Calculated properties

CoMn3O4 (space group #121); r²SCAN+U; cell volume per atom: 12.9 Å³/atom
YPd2Ga2 (space group I4/mmm), (001) surface; r²SCAN; specific surface energy: 1.24 J/m^2
LiBiMo2O8 (space group #119); r²SCAN; cell volume per atom: 14.7 Å³/atom
ScTiW2B6 (space group #38); r²SCAN; calculated band gap: 0.00 eV
Ba3Sc4F18 (space group #146), no spin; r²SCAN; density: 4.19 g/cc; atomization energy per atom: 5.76 eV/atom
Cs2AgRhCl6 (space group #225); DD-RSH-CAM with spin-orbit coupling; calculated band gap: 3.47 eV
Rb2HgO2 (space group #139); HSE06; calculated lowest direct bandgap: 3.70 eV
NaMo2O4 (space group #2); r²SCAN; cell volume per atom: 12.0 Å³/atom
CaOs2O6 (space group #162); r²SCAN; density: 7.40 g/cc; energy above the convex hull of competing phases: -19 meV/atom; atomization energy per atom: 5.59 eV/atom
YAgGe (space group #186); GGA-PBE; net spin moment: 0.00 μ_B/atom
GaOCl (space group #58); HSE06; calculated band gap: 3.35 eV
CaTe (space group F-43m); r²SCAN+rVV10; net spin moment: 0.00 μ_B/atom
LaWO3 (space group #62); r²SCAN; net spin moment: 0.00 μ_B/atom
Li3VS4 (space group #121); r²SCAN; formation enthalpy: -1.17 eV/atom
NiP2 (space group #139); r²SCAN; cell volume per atom: 18.6 Å³/atom [experiment: NiP2 (C2/c): volume 14.50 Å³/atom (diffraction)]
TlCdSbTe3 (space group #160); r²SCAN+rVV10; density: 6.65 g/cc; atomization energy per atom: 2.63 eV/atom
Ca2MnSbO6 (space group #14); r²SCAN+U+rVV10; formation enthalpy: -2.55 eV/atom
SrAl2O(BO3)2 (space group #155); r²SCAN+rVV10; cell volume per atom: 13.8 Å³/atom [experiment: volume 13.84 Å³/atom (diffraction)]
Li4SrN2 (space group #141); HSE06; calculated lowest direct bandgap: 2.13 eV; density: 2.49 g/cc; energy above the convex hull of competing phases: -14 meV/atom
PdCl2 (space group C2/c); HSE06; calculated band gap: 2.36 eV
CaRhAs (space group #198); r²SCAN; density: 5.62 g/cc; atomization energy per atom: 4.42 eV/atom; D(E_F): 0.23 per eV per atom
Y3Cu2Zn2P5 (space group R-3m); HSE06; calculated band gap: 0.00 eV
2H-LiTaS2; r²SCAN; calculated lowest direct bandgap: 1.76 eV
FeVO3 (space group #161); r²SCAN+rVV10; net spin moment: 0.60 μ_B/atom [experiment: FeVO3 (phase not stated): saturation moment per atom 0.03 μB (4.2 K, at 11 kG, weak net moment, vibrating coil magnetometer)]
NaAgBr4 (space group #14); HSEsol; formation enthalpy: -0.64 eV/atom
LiCo2S2 (space group #99); r²SCAN; largest atomic magnetic moment: 2.18 μB; μ_0M_s: 0.00 T; absolute value of the spin polarization at E_F: 0.0 %; min(E_non-FM) − E_FM: -4 meV per magnetic atom
KNi2TeO6 (space group #4); GGA-PBE; density: 4.12 g/cc; energy above the convex hull of competing phases: -12 meV/atom; atomization energy per atom: 4.22 eV/atom
Sr2NbO3N (space group #39); r²SCANh; formation enthalpy: -2.70 eV/atom
LiBaBe3F9 (space group #146); r²SCAN; formation enthalpy: -3.61 eV/atom
RbLiSn2 (space group #227); GGA-PBE; net spin moment: 0.00 μ_B/atom
Cs2CoVCl6 (space group P-3m1); r²SCAN; density: 3.60 g/cc; energy above the convex hull of competing phases: -27 meV/atom; atomization energy per atom: 3.69 eV/atom
RaHfF6 (space group #225); GGA-PBEsol; cell volume per atom: 25.2 Å³/atom